Relaxed structures from a DFT study of K on Si's site in Si2CN4 (Aea2)

They can include metastable forms and reference structures, such as a clean host or a free molecule. Learned potentials proposed many of the starting structures, and made any amorphous part.

A periodic cell (C12KN48Si23, charge -2, atomic moments summing to 0.7 μB), relaxed in r2SCAN with forces of up to 0.22 eV/Å left:
84
Lattice="10.9346 0 0 5.4673 -6.963 -7.2743 5.4673 6.963 -7.2743" pbc="T T T"
C 16.498 0.018 -14.287
N 13.348 1.266 -12.108
C 13.662 0.108 -11.963
N 19.287 -1.194 -11.784
N 13.952 -1.053 -11.798
C 19.142 0.006 -11.776
N 18.977 1.197 -11.639
Si 13.186 -4.165 -9.737
Si 7.717 -4.111 -9.701
Si 15.97 -2.92 -9.651
Si 10.473 -2.805 -9.694
Si 11.508 2.849 -9.665
Si 16.973 2.782 -9.661
Si 14.251 4.106 -9.656
Si 8.773 4.163 -9.65
N 10.943 -1.189 -9.459
C 11.012 0.014 -9.487
N 11.088 1.219 -9.466
C 16.436 -0.05 -9.389
N 16.617 1.152 -9.384
N 16.243 -1.237 -9.333
N 17.14 -3.923 -9.138
N 8.953 -3.107 -8.959
N 11.681 -3.801 -8.938
N 14.411 -3.281 -8.94
N 13.027 3.138 -8.901
N 7.557 3.185 -8.916
N 10.294 3.808 -8.901
N 15.76 3.757 -8.913
Si 11.515 -4.131 -7.251
Si 14.269 -2.874 -7.274
Si 8.791 -2.696 -7.289
K 6.142 -5.561 -7.192
N 13.796 -1.231 -7.186
N 8.683 -1 -7.189
Si 13.165 2.781 -7.219
Si 7.723 2.913 -7.23
Si 10.474 4.176 -7.23
Si 15.895 4.197 -7.248
N 14.349 -6.436 -7.069
C 13.661 -0.042 -7.086
N 11.074 -5.741 -6.969
C 8.388 0.154 -7.048
N 10.961 5.777 -6.998
N 16.155 5.82 -6.951
C 15.16 6.628 -7.024
N 13.514 1.153 -6.943
N 8.126 1.319 -6.853
N 13.013 -3.771 -6.469
N 10.312 -3.136 -6.516
N 11.641 3.15 -6.489
N 6.21 3.261 -6.515
N 14.385 3.759 -6.512
N 8.921 3.933 -6.513
N 7.586 -3.461 -6.449
N 15.673 -3.224 -6.413
Si 7.681 -3.984 -4.884
Si 6.058 2.89 -4.855
Si 13.198 -4.152 -4.797
Si 4.97 -2.774 -4.826
Si 10.452 -2.834 -4.818
Si 11.516 2.833 -4.784
Si 14.248 4.158 -4.848
Si 8.8 4.264 -4.821
N 5.283 -1.12 -4.56
C 10.955 0.001 -4.579
C 5.491 0.066 -4.625
N 11.096 1.197 -4.556
N 5.689 1.256 -4.635
N 10.805 -1.199 -4.546
N 11.671 -3.794 -4.062
N 13.094 3.121 -4.148
N 7.553 3.303 -4.106
N 4.837 3.827 -4.096
N 10.298 3.856 -4.109
N 6.211 -3.675 -4.031
N 3.466 -3.163 -4.037
N 8.977 -3.248 -4.029
N 7.956 1.126 -2.519
C 8.165 -0.049 -2.358
N 8.344 -1.237 -2.227
C 2.88 0.034 -2.165
N 2.934 -1.175 -2.099
N 2.825 1.237 -2.149

A periodic cell (C12KN48Si23, charge -2, atomic moments summing to 0.7 μB), relaxed in r2SCAN with forces of up to 0.28 eV/Å left:
84
Lattice="10.9346 0 0 5.4673 -6.963 -7.2743 5.4673 6.963 -7.2743" pbc="T T T"
C 20.864 -0.225 -14.271
C 16.461 0.053 -14.327
N 13.348 1.254 -11.973
N 19.338 -1.178 -11.893
C 13.665 0.091 -11.893
N 13.958 -1.078 -11.796
C 19.141 0.011 -11.844
N 18.914 1.187 -11.688
Si 7.735 -4.143 -9.77
Si 13.186 -4.147 -9.723
Si 10.452 -2.787 -9.715
Si 16.961 2.732 -9.69
Si 11.474 2.883 -9.706
Si 14.248 4.127 -9.673
Si 8.733 4.152 -9.679
Si 16.012 -2.995 -9.638
N 10.844 -1.15 -9.502
C 10.958 0.049 -9.518
N 11.071 1.251 -9.486
N 16.358 -1.31 -9.376
C 16.487 -0.114 -9.424
N 16.607 1.099 -9.419
N 17.155 -4.068 -9.162
N 11.683 -3.737 -8.95
N 8.937 -3.136 -8.986
N 14.439 -3.291 -8.938
N 7.541 3.152 -8.938
N 12.992 3.185 -8.944
N 15.751 3.711 -8.942
N 10.259 3.83 -8.924
K 6.678 -5.928 -7.368
Si 11.51 -4.083 -7.269
Si 8.746 -2.757 -7.308
Si 14.261 -2.829 -7.288
N 13.601 -1.229 -7.287
Si 13.146 2.805 -7.269
Si 7.725 2.879 -7.251
Si 10.446 4.196 -7.256
Si 15.905 4.157 -7.282
N 8.506 -1.077 -7.16
C 13.558 -0.032 -7.168
C 8.332 0.105 -7.055
N 14.801 -6.161 -7.026
N 11.07 -5.707 -7.02
N 13.48 1.169 -7.016
N 5.291 5.764 -6.96
N 10.896 5.813 -7.03
N 8.191 1.298 -6.893
N 14.39 3.746 -6.556
N 13.013 -3.765 -6.494
N 7.591 -3.636 -6.502
N 10.293 -3.106 -6.535
N 15.721 -2.753 -6.475
N 6.206 3.205 -6.532
N 11.635 3.191 -6.524
N 8.905 3.922 -6.525
Si 7.647 -4.007 -4.892
Si 6.066 2.876 -4.861
Si 14.265 4.163 -4.9
Si 13.164 -4.153 -4.829
Si 10.428 -2.816 -4.834
Si 4.928 -2.694 -4.823
Si 11.518 2.845 -4.824
Si 8.807 4.24 -4.825
C 10.975 0.004 -4.618
N 5.724 1.241 -4.639
N 11.136 1.196 -4.649
N 10.815 -1.193 -4.533
C 5.463 0.075 -4.487
N 5.196 -1.085 -4.274
N 13.092 3.158 -4.194
N 11.631 -3.809 -4.089
N 6.166 -3.656 -4.081
N 3.429 -3.175 -4.064
N 8.929 -3.188 -4.063
N 7.561 3.285 -4.106
N 4.838 3.819 -4.117
N 10.299 3.823 -4.107
N 7.903 1.132 -2.418
N 2.953 1.214 -2.362
C 2.909 0.009 -2.291
C 8.191 -0.027 -2.27
N 2.833 -1.19 -2.108
N 8.446 -1.201 -2.125

A periodic cell (C12KN48Si23, charge +3), relaxed in HSE06 with forces of up to 0.11 eV/Å left:
84
Lattice="10.9346 0 0 5.4673 -6.963 -7.2743 5.4673 6.963 -7.2743" pbc="T T T"
C 16.433 0.03 -14.303
C 11.768 0.065 -13.704
N 12.362 1.047 -13.286
Si 13.021 2.109 -11.94
N 13.866 -1.347 -11.772
N 18.971 1.279 -11.777
C 19.157 0.097 -11.663
N 19.383 -1.088 -11.631
N 11.591 2.93 -11.381
C 13.721 -0.255 -11.333
N 13.562 0.875 -10.904
Si 14.149 4.051 -9.866
Si 13.181 -4.231 -9.8
Si 10.464 -2.954 -9.772
Si 15.785 -2.638 -9.771
Si 8.815 4.287 -9.784
Si 11.463 2.756 -9.659
Si 16.927 3.01 -9.743
Si 7.645 -4.078 -9.563
N 16.133 -1.011 -9.588
C 16.36 0.18 -9.55
N 16.59 1.351 -9.476
N 11.052 1.05 -9.308
C 10.817 -0.087 -9.134
N 11.677 -3.883 -9.009
N 8.948 -3.167 -8.973
N 14.312 -3.139 -9.039
N 12.987 3.152 -8.953
N 7.528 3.394 -9.033
N 10.271 3.769 -8.971
N 15.691 4.001 -8.992
N 10.532 -1.302 -8.927
N 17.038 -3.44 -8.715
Si 9.393 -2.119 -7.695
N 6.026 -3.467 -7.415
Si 14.195 -2.708 -7.388
Si 7.669 2.97 -7.375
Si 11.538 -4.141 -7.301
Si 13.25 2.928 -7.26
Si 10.473 4.153 -7.287
Si 15.967 4.439 -7.281
N 7.924 1.293 -7.178
K 14.064 -6.71 -7.071
N 13.912 -1.086 -7.067
C 8.126 0.13 -7.118
N 10.832 5.806 -7.083
N 8.308 -1.077 -7.02
C 13.823 0.122 -7.03
N 11.178 -5.747 -6.92
N 13.734 1.315 -6.949
N 5.632 6.086 -6.887
N 15.887 -3.113 -6.748
N 13.102 -3.786 -6.577
N 10.354 -3.058 -6.64
N 6.168 3.317 -6.603
N 8.952 3.787 -6.562
N 11.707 3.206 -6.509
N 14.386 4.074 -6.528
Si 6.001 2.783 -4.974
Si 13.161 -4.033 -4.851
Si 5.101 -2.875 -4.902
Si 10.276 -2.851 -4.932
Si 8.77 4.014 -4.88
C 5.579 -0.063 -4.793
N 5.575 1.14 -4.809
Si 11.529 2.751 -4.841
Si 14.201 4.241 -4.786
N 5.594 -1.271 -4.745
C 10.812 -0.042 -4.655
N 11.213 1.095 -4.667
N 10.389 -1.171 -4.619
N 8.807 -3.528 -4.26
N 11.632 -3.634 -4.164
N 3.521 -3.083 -4.203
N 7.521 3.054 -4.195
N 4.839 3.809 -4.156
N 10.275 3.686 -4.086
N 12.979 3.242 -3.999
N 8.15 -1.276 -2.579
C 8.146 -0.083 -2.525
N 3.105 -1.008 -2.287
N 8.158 1.111 -2.302
C 2.686 0.111 -2.17
N 2.262 1.233 -2.005

A periodic cell (C12KN48Si23, charge +2, net moment 1 μB), relaxed in HSE06 with forces of up to 0.18 eV/Å left:
84
Lattice="10.9346 0 0 5.4673 -6.963 -7.2743 5.4673 6.963 -7.2743" pbc="T T T"
C 16.442 0.029 -14.314
C 11.842 -0.032 -13.666
N 12.373 0.991 -13.261
N 18.972 1.266 -11.908
Si 13.005 2.118 -11.932
C 19.155 0.081 -11.816
N 13.835 -1.347 -11.739
N 19.391 -1.097 -11.722
N 11.564 2.918 -11.385
C 13.712 -0.25 -11.309
N 13.564 0.888 -10.895
Si 13.161 -4.217 -9.78
Si 10.437 -2.949 -9.784
Si 14.133 4.048 -9.849
Si 8.792 4.272 -9.788
Si 15.82 -2.683 -9.738
Si 11.44 2.756 -9.664
Si 16.916 2.98 -9.739
Si 7.595 -4.063 -9.566
N 16.071 -1.015 -9.6
C 16.334 0.161 -9.55
N 16.593 1.331 -9.467
N 11.029 1.047 -9.312
C 10.793 -0.091 -9.135
N 11.649 -3.868 -9.013
N 8.925 -3.156 -8.992
N 14.312 -3.154 -9.024
N 12.964 3.144 -8.953
N 7.51 3.382 -9.026
N 10.25 3.763 -8.966
N 15.679 3.976 -8.989
N 10.512 -1.303 -8.928
N 17.034 -3.507 -8.775
Si 9.358 -2.135 -7.698
N 6.113 -3.438 -7.371
Si 14.225 -2.718 -7.362
Si 7.666 2.967 -7.368
K 14.986 -5.821 -7.253
Si 11.516 -4.141 -7.307
Si 13.226 2.912 -7.262
Si 10.456 4.162 -7.284
Si 15.954 4.39 -7.276
N 7.954 1.302 -7.163
N 13.874 -1.091 -7.087
C 8.142 0.137 -7.099
N 10.816 5.807 -7.086
N 8.32 -1.066 -6.99
C 13.785 0.111 -7.043
N 13.693 1.304 -6.952
N 11.151 -5.745 -6.939
N 5.707 6.002 -6.871
N 15.822 -3.162 -6.697
N 13.052 -3.743 -6.583
N 10.314 -3.074 -6.641
N 6.16 3.275 -6.594
N 11.684 3.2 -6.514
N 8.933 3.806 -6.549
N 14.384 4.024 -6.54
Si 5.997 2.756 -4.959
Si 13.138 -4.041 -4.876
Si 5.061 -2.891 -4.941
Si 10.263 -2.865 -4.932
Si 8.767 4.018 -4.86
N 5.583 1.12 -4.768
Si 11.517 2.755 -4.843
Si 14.192 4.223 -4.813
N 5.555 -1.289 -4.676
C 5.564 -0.085 -4.742
N 11.178 1.095 -4.665
N 10.405 -1.188 -4.607
C 10.802 -0.05 -4.65
N 11.61 -3.665 -4.163
N 8.788 -3.519 -4.248
N 3.492 -3.105 -4.197
N 7.521 3.041 -4.186
N 4.832 3.802 -4.169
N 10.271 3.691 -4.084
N 12.977 3.227 -4.022
N 8.16 -1.275 -2.52
C 8.11 -0.087 -2.426
N 3.081 -1.029 -2.296
C 2.705 0.107 -2.184
N 8.089 1.112 -2.234
N 2.328 1.24 -2.024

A periodic cell (C12KN48Si23, charge +1, net moment 2 μB), relaxed in HSE06 with forces of up to 0.14 eV/Å left:
84
Lattice="10.9346 0 0 5.4673 -6.963 -7.2743 5.4673 6.963 -7.2743" pbc="T T T"
C 16.429 0.024 -14.312
K 10.636 1.104 -12.81
N 18.999 1.227 -11.958
C 13.696 0.032 -11.874
C 19.006 0.031 -11.868
N 13.333 1.183 -11.912
N 19.103 -1.162 -11.762
N 14.015 -1.125 -11.811
N 10.213 -3.015 -11.334
N 17.053 3.077 -11.329
Si 7.83 -4.355 -9.739
Si 13.072 -4.132 -9.678
Si 16.917 2.626 -9.667
Si 11.465 2.871 -9.674
Si 14.201 4.144 -9.687
Si 15.861 -3.02 -9.611
Si 10.337 -2.752 -9.635
N 11.133 1.203 -9.571
Si 8.695 4.042 -9.617
N 16.602 0.932 -9.455
C 16.558 -0.273 -9.387
C 10.88 0.04 -9.422
N 16.534 -1.488 -9.289
N 10.615 -1.123 -9.277
N 17.019 -4.479 -9.098
N 11.571 -3.726 -8.926
N 14.351 -3.274 -8.89
N 8.801 -3.196 -8.925
N 7.487 3.036 -8.895
N 12.968 3.236 -8.911
N 10.219 3.735 -8.877
N 15.708 3.671 -8.943
N 16.459 -5.547 -8.588
N 16.331 6.115 -7.688
Si 15.898 4.279 -7.363
N 13.793 -1.078 -7.25
Si 11.446 -4.104 -7.249
Si 8.66 -2.788 -7.248
Si 14.237 -2.751 -7.217
Si 7.646 2.838 -7.19
Si 13.19 2.902 -7.24
Si 10.417 4.161 -7.227
C 13.719 0.107 -7.111
N 11.183 -5.761 -7.004
N 8.309 -1.15 -7.007
N 10.749 5.805 -7.027
C 8.066 0.023 -6.927
N 13.647 1.307 -6.948
N 7.819 1.195 -6.8
N 7.513 -3.82 -6.512
N 12.914 -3.637 -6.478
N 10.17 -3.214 -6.499
N 11.667 3.229 -6.473
N 6.175 3.46 -6.475
N 8.915 3.766 -6.46
N 14.39 4.004 -6.536
N 15.653 -3.096 -6.425
Si 7.624 -4.083 -4.825
Si 13.116 -4.077 -4.837
Si 10.395 -2.879 -4.818
Si 4.885 -2.688 -4.837
Si 11.495 2.761 -4.833
Si 5.95 2.963 -4.823
Si 8.767 4.16 -4.786
Si 14.158 4.223 -4.82
N 5.509 1.345 -4.658
N 10.826 -1.258 -4.58
C 10.994 -0.072 -4.636
C 5.362 0.149 -4.586
N 11.173 1.115 -4.63
N 5.202 -1.035 -4.466
N 6.137 -3.665 -4.06
N 8.888 -3.208 -4.061
N 13.017 3.131 -4.08
N 7.471 3.281 -4.062
N 3.391 -3.169 -4.016
N 10.252 3.666 -4.03
N 2.954 1.063 -2.288
N 7.856 1.156 -2.253
N 8.472 -1.164 -2.168
C 2.886 -0.134 -2.158
C 8.153 -0.005 -2.235
N 2.809 -1.31 -1.967
C 11.054 0.227 -0.932

A periodic cell (C12KN48Si23, net moment 1 μB), relaxed in HSE06 with forces of up to 0.14 eV/Å left:
84
Lattice="10.9346 0 0 5.4673 -6.963 -7.2743 5.4673 6.963 -7.2743" pbc="T T T"
C 16.401 0.037 -14.365
C 10.94 -0.574 -13.209
N 10.963 0.227 -12.325
N 13.777 -1.145 -11.971
N 19.194 -1.198 -11.87
C 19.045 -0.002 -11.921
C 13.749 0.055 -11.93
N 18.888 1.184 -11.947
N 13.712 1.253 -11.856
Si 15.837 -2.667 -9.75
Si 7.704 -4.136 -9.73
Si 13.167 -4.078 -9.727
Si 10.428 -2.771 -9.736
Si 11.508 2.841 -9.728
Si 16.967 2.914 -9.739
Si 8.787 4.168 -9.744
Si 14.215 4.204 -9.715
N 16.108 -1.034 -9.482
C 10.961 0.038 -9.452
C 16.36 0.132 -9.486
N 10.742 -1.142 -9.446
N 11.177 1.216 -9.385
N 16.602 1.303 -9.437
N 17.104 -3.649 -9.221
N 11.644 -3.746 -8.995
N 8.929 -3.193 -8.99
N 14.359 -3.102 -8.989
N 13.012 3.232 -8.963
N 7.535 3.257 -8.971
N 10.281 3.8 -8.974
N 15.742 3.866 -8.969
K 16.138 -5.533 -7.762
Si 11.502 -4.109 -7.318
Si 8.744 -2.815 -7.32
Si 14.271 -2.76 -7.282
Si 7.702 2.812 -7.32
Si 13.131 2.846 -7.291
Si 15.881 4.059 -7.282
Si 10.41 4.18 -7.305
N 11.145 -5.746 -7.088
N 8.299 -1.208 -7.073
N 13.776 -1.135 -7.109
C 8.188 -0.015 -7.117
C 13.638 0.048 -7.073
N 8.08 1.179 -7.114
N 13.494 1.242 -6.987
N 5.41 5.721 -6.977
N 10.72 5.821 -7.049
N 7.631 -3.882 -6.564
N 13.003 -3.74 -6.566
N 10.264 -3.164 -6.563
N 15.714 -3.149 -6.556
N 8.894 3.793 -6.564
N 6.176 3.121 -6.548
N 11.632 3.24 -6.537
N 14.362 3.821 -6.548
Si 7.715 -4.114 -4.86
Si 13.164 -4.106 -4.893
Si 4.979 -2.836 -4.947
Si 10.42 -2.758 -4.891
Si 11.461 2.873 -4.863
Si 8.73 4.19 -4.901
Si 14.199 4.163 -4.864
Si 6.01 2.798 -4.849
N 10.789 -1.115 -4.711
C 10.898 0.076 -4.67
N 5.355 -1.187 -4.599
C 5.491 -0.003 -4.591
N 10.992 1.271 -4.571
N 5.627 1.198 -4.519
N 13.026 3.119 -4.157
N 10.259 3.903 -4.158
N 6.207 -3.763 -4.121
N 11.656 -3.695 -4.134
N 3.475 -3.209 -4.117
N 8.919 -3.1 -4.11
N 7.532 3.206 -4.136
N 4.806 3.838 -4.146
N 3.001 -1.141 -2.25
N 8.362 -1.126 -2.166
C 2.719 0.019 -2.206
C 8.226 0.063 -2.203
N 8.139 1.263 -2.155
N 2.4 1.177 -2.097

A periodic cell (C12KN48Si23, charge -1, net moment 2 μB), relaxed in HSE06:
84
Lattice="10.9346 0 0 5.4673 -6.963 -7.2743 5.4673 6.963 -7.2743" pbc="T T T"
C 16.395 0.036 -14.374
C 10.955 -0.526 -13.233
N 10.985 0.248 -12.352
N 13.814 -1.136 -11.948
C 19.045 -0.012 -11.91
C 13.759 0.061 -11.928
N 18.85 1.17 -11.931
N 13.768 1.262 -11.855
N 19.174 -1.208 -11.847
Si 7.714 -4.137 -9.73
Si 13.163 -4.081 -9.73
Si 10.432 -2.771 -9.744
Si 15.838 -2.674 -9.745
Si 11.509 2.838 -9.729
Si 16.954 2.924 -9.725
Si 8.783 4.155 -9.74
Si 14.22 4.2 -9.71
N 16.114 -1.041 -9.476
C 10.961 0.038 -9.475
C 16.361 0.129 -9.486
N 10.74 -1.143 -9.448
N 11.176 1.214 -9.387
N 16.599 1.3 -9.443
N 17.107 -3.662 -9.223
N 11.644 -3.744 -8.991
N 8.935 -3.187 -8.987
N 14.358 -3.107 -8.988
N 13.013 3.222 -8.962
N 7.533 3.25 -8.966
N 10.28 3.794 -8.97
N 15.738 3.874 -8.968
K 16.117 -5.561 -7.713
Si 11.501 -4.107 -7.315
Si 8.747 -2.811 -7.319
Si 14.267 -2.765 -7.281
Si 7.677 2.821 -7.307
Si 13.15 2.855 -7.285
Si 10.407 4.172 -7.302
Si 15.918 4.184 -7.271
N 11.137 -5.747 -7.097
N 8.3 -1.205 -7.07
N 13.749 -1.145 -7.124
C 8.195 -0.009 -7.115
C 13.614 0.039 -7.081
N 8.095 1.184 -7.112
N 10.714 5.82 -7.062
N 13.461 1.23 -6.989
N 5.436 5.763 -7.04
N 7.638 -3.881 -6.562
N 13.004 -3.75 -6.561
N 10.266 -3.16 -6.56
N 15.716 -3.123 -6.555
N 6.154 3.093 -6.554
N 8.893 3.791 -6.558
N 11.637 3.245 -6.535
N 14.376 3.809 -6.549
Si 7.72 -4.127 -4.857
Si 13.162 -4.124 -4.886
Si 4.976 -2.841 -4.94
Si 10.418 -2.764 -4.885
Si 6.003 2.798 -4.867
Si 11.465 2.877 -4.862
Si 8.723 4.196 -4.897
Si 14.205 4.166 -4.882
N 10.791 -1.117 -4.713
C 10.902 0.074 -4.676
N 5.34 -1.191 -4.576
C 5.492 -0.007 -4.571
N 10.998 1.269 -4.585
N 5.644 1.191 -4.495
N 13.027 3.12 -4.155
N 10.254 3.895 -4.153
N 6.215 -3.754 -4.119
N 11.656 -3.693 -4.127
N 3.473 -3.222 -4.113
N 8.918 -3.1 -4.109
N 7.525 3.208 -4.136
N 4.797 3.817 -4.141
N 3.002 -1.149 -2.263
N 8.319 -1.132 -2.201
C 2.727 0.012 -2.212
C 8.206 0.058 -2.217
N 8.127 1.259 -2.159
N 2.43 1.176 -2.11

A periodic cell (C12KN48Si23, charge -2, net moment 1 μB), relaxed in HSE06:
84
Lattice="10.9346 0 0 5.4673 -6.963 -7.2743 5.4673 6.963 -7.2743" pbc="T T T"
C 16.401 0.041 -14.403
C 11.013 -0.575 -13.277
N 11.042 0.132 -12.341
N 13.921 -1.096 -11.98
N 18.916 1.183 -11.99
N 19.175 -1.201 -11.872
C 19.071 -0.006 -11.947
C 13.775 0.088 -11.882
N 13.699 1.282 -11.735
Si 7.666 -4.181 -9.777
Si 13.175 -4.039 -9.724
Si 15.965 -2.87 -9.706
Si 10.393 -2.759 -9.739
Si 16.923 2.801 -9.734
Si 11.489 2.861 -9.735
Si 8.71 4.12 -9.697
Si 14.235 4.216 -9.713
N 16.315 -1.202 -9.462
C 16.415 -0.015 -9.5
C 10.942 0.053 -9.482
N 16.508 1.189 -9.491
N 10.667 -1.115 -9.443
N 11.208 1.221 -9.408
N 17.106 -3.918 -9.186
N 11.648 -3.694 -8.991
N 8.9 -3.201 -9.009
N 14.401 -3.128 -8.968
N 7.509 3.115 -8.963
N 12.987 3.285 -8.974
N 10.24 3.779 -8.969
N 15.74 3.807 -8.983
K 16.001 -5.412 -7.468
Si 11.495 -4.091 -7.323
Si 8.707 -2.854 -7.342
Si 14.226 -2.677 -7.289
N 13.518 -1.107 -7.286
Si 7.675 2.781 -7.285
Si 13.162 2.9 -7.303
Si 10.398 4.169 -7.309
Si 15.937 4.188 -7.307
C 13.547 0.085 -7.183
N 11.149 -5.742 -7.121
N 8.253 -1.245 -7.052
C 8.166 -0.047 -7.064
N 5.478 5.775 -7.119
N 10.722 5.824 -7.1
N 8.085 1.15 -7.018
N 13.56 1.281 -7.044
N 12.992 -3.72 -6.561
N 10.238 -3.175 -6.564
N 11.645 3.255 -6.553
N 8.886 3.787 -6.562
N 14.391 3.859 -6.58
N 7.66 -3.942 -6.533
N 15.654 -2.859 -6.491
N 6.155 3.105 -6.548
Si 13.144 -4.118 -4.892
Si 10.41 -2.785 -4.885
Si 4.903 -2.734 -4.872
Si 6.021 2.842 -4.857
Si 11.492 2.869 -4.868
Si 8.767 4.212 -4.893
Si 14.216 4.169 -4.903
Si 7.684 -4.112 -4.828
N 10.841 -1.161 -4.68
C 10.947 0.036 -4.715
N 11.047 1.229 -4.713
N 5.714 1.219 -4.511
C 5.465 0.042 -4.447
N 5.229 -1.125 -4.312
N 13.067 3.112 -4.219
N 10.269 3.856 -4.158
N 11.618 -3.77 -4.135
N 6.166 -3.709 -4.127
N 3.416 -3.212 -4.076
N 8.895 -3.073 -4.115
N 7.534 3.271 -4.127
N 4.806 3.844 -4.145
N 2.728 1.154 -2.305
N 8.431 -1.098 -2.187
C 2.77 -0.038 -2.236
C 8.239 0.083 -2.223
N 8.07 1.273 -2.189
N 2.817 -1.238 -2.122

A periodic cell (C12KN48Si23, charge -3), relaxed in HSE06 with forces of up to 0.21 eV/Å left:
84
Lattice="10.9346 0 0 5.4673 -6.963 -7.2743 5.4673 6.963 -7.2743" pbc="T T T"
C 16.385 0.066 -14.408
C 10.966 -0.596 -13.267
N 10.979 0.085 -12.314
N 13.884 -1.092 -11.986
C 19.058 -0.01 -11.951
N 18.895 1.177 -11.981
N 19.163 -1.206 -11.887
C 13.734 0.093 -11.824
N 13.629 1.27 -11.615
Si 7.67 -4.177 -9.78
Si 11.497 2.862 -9.755
Si 13.175 -4.042 -9.726
Si 15.951 -2.863 -9.725
Si 10.381 -2.763 -9.726
Si 16.931 2.808 -9.738
Si 8.722 4.109 -9.7
Si 14.239 4.21 -9.732
N 16.313 -1.196 -9.472
N 10.658 -1.112 -9.454
C 16.418 -0.009 -9.509
C 10.933 0.056 -9.48
N 16.515 1.195 -9.5
N 11.198 1.226 -9.4
N 17.084 -3.932 -9.263
N 11.651 -3.693 -8.994
N 8.901 -3.22 -8.993
N 14.393 -3.114 -8.981
N 7.519 3.106 -8.968
N 12.99 3.286 -8.975
N 10.252 3.781 -8.968
N 15.743 3.807 -8.988
K 16.319 -5.277 -7.298
Si 11.497 -4.058 -7.315
Si 8.684 -2.936 -7.284
Si 14.213 -2.666 -7.298
N 13.472 -1.101 -7.317
Si 7.681 2.76 -7.286
Si 13.16 2.909 -7.305
Si 10.394 4.185 -7.309
Si 15.945 4.183 -7.316
C 13.511 0.088 -7.197
N 11.128 -5.716 -7.12
N 8.314 -1.245 -7.098
C 8.201 -0.059 -7.08
N 5.462 5.775 -7.12
N 10.712 5.845 -7.113
N 8.101 1.148 -7.013
N 13.534 1.284 -7.041
N 13.012 -3.735 -6.567
N 10.303 -3.086 -6.577
N 11.648 3.279 -6.556
N 8.879 3.796 -6.575
N 14.402 3.855 -6.585
N 7.665 -3.958 -6.519
N 15.626 -2.779 -6.49
N 6.159 3.105 -6.548
Si 7.698 -4.112 -4.895
Si 13.153 -4.115 -4.896
Si 10.424 -2.764 -4.893
Si 4.921 -2.723 -4.878
Si 6.022 2.85 -4.857
Si 11.485 2.892 -4.866
Si 8.75 4.234 -4.907
Si 14.221 4.166 -4.908
C 10.943 0.058 -4.692
N 11.03 1.252 -4.733
N 10.849 -1.138 -4.611
N 5.703 1.231 -4.508
C 5.464 0.052 -4.434
N 5.231 -1.113 -4.288
N 13.071 3.112 -4.228
N 10.257 3.889 -4.179
N 11.635 -3.756 -4.135
N 6.172 -3.705 -4.135
N 3.43 -3.219 -4.079
N 8.917 -3.082 -4.122
N 7.537 3.266 -4.131
N 4.806 3.851 -4.142
C 2.756 -0.052 -2.251
N 2.697 1.138 -2.331
N 8.438 -1.102 -2.186
C 8.251 0.081 -2.222
N 8.072 1.269 -2.2
N 2.816 -1.251 -2.129

A periodic cell (C12KN48Si23, charge +1), relaxed in HSE06 with forces of up to 0.26 eV/Å left:
84
Lattice="10.9346 0 0 5.4673 -6.963 -7.2743 5.4673 6.963 -7.2743" pbc="T T T"
C 16.448 0.009 -14.299
K 10.681 1.015 -12.835
N 19.023 1.248 -11.985
N 14.015 -1.105 -11.851
C 19.021 0.05 -11.877
C 13.695 0.05 -11.908
N 13.333 1.204 -11.94
N 19.114 -1.14 -11.757
N 10.211 -3.016 -11.331
N 17.039 3.061 -11.324
Si 7.771 -4.352 -9.725
Si 13.073 -4.143 -9.683
Si 16.901 2.611 -9.651
Si 11.464 2.857 -9.65
Si 14.206 4.135 -9.676
Si 15.898 -3.091 -9.614
Si 10.324 -2.764 -9.633
N 11.14 1.19 -9.552
Si 8.681 4.062 -9.6
N 16.61 0.904 -9.455
C 16.558 -0.305 -9.382
C 10.887 0.025 -9.409
N 16.524 -1.519 -9.272
N 10.629 -1.139 -9.265
N 17.019 -4.472 -9.136
N 11.569 -3.737 -8.92
N 14.36 -3.291 -8.889
N 8.79 -3.197 -8.927
N 7.481 3.037 -8.896
N 12.966 3.233 -8.901
N 10.214 3.737 -8.876
N 15.702 3.66 -8.936
N 16.501 -5.588 -8.542
N 16.31 6.098 -7.6
Si 15.906 4.371 -7.375
Si 11.435 -4.129 -7.255
Si 8.625 -2.773 -7.264
Si 14.208 -2.735 -7.253
N 13.866 -1.065 -7.242
Si 7.627 2.86 -7.186
Si 13.207 2.924 -7.229
Si 10.415 4.147 -7.222
C 13.765 0.124 -7.105
N 11.222 -5.777 -6.983
N 8.356 -1.121 -7.025
N 10.755 5.796 -7.019
C 8.086 0.047 -6.937
N 13.671 1.316 -6.944
N 7.816 1.211 -6.799
N 7.46 -3.74 -6.496
N 12.898 -3.6 -6.467
N 10.137 -3.254 -6.491
N 11.669 3.217 -6.479
N 6.162 3.476 -6.484
N 8.908 3.777 -6.468
N 14.388 4.023 -6.53
N 15.589 -3.198 -6.365
Si 7.606 -4.062 -4.831
Si 13.106 -4.07 -4.817
Si 10.381 -2.887 -4.8
Si 4.891 -2.688 -4.775
Si 11.49 2.764 -4.83
Si 5.949 2.987 -4.84
Si 8.763 4.169 -4.793
Si 14.155 4.231 -4.818
C 11.001 -0.081 -4.669
N 11.175 1.105 -4.667
N 5.535 1.347 -4.684
N 10.842 -1.272 -4.627
C 5.383 0.156 -4.627
N 5.223 -1.035 -4.532
N 8.874 -3.208 -4.054
N 13.009 3.146 -4.084
N 7.464 3.296 -4.058
N 6.127 -3.668 -4.033
N 3.377 -3.14 -4.011
N 10.241 3.674 -4.043
N 2.968 1.076 -2.309
N 7.847 1.149 -2.266
N 8.464 -1.171 -2.182
C 2.886 -0.116 -2.159
C 8.152 -0.011 -2.245
N 2.81 -1.294 -1.956
C 11.019 0.212 -0.909
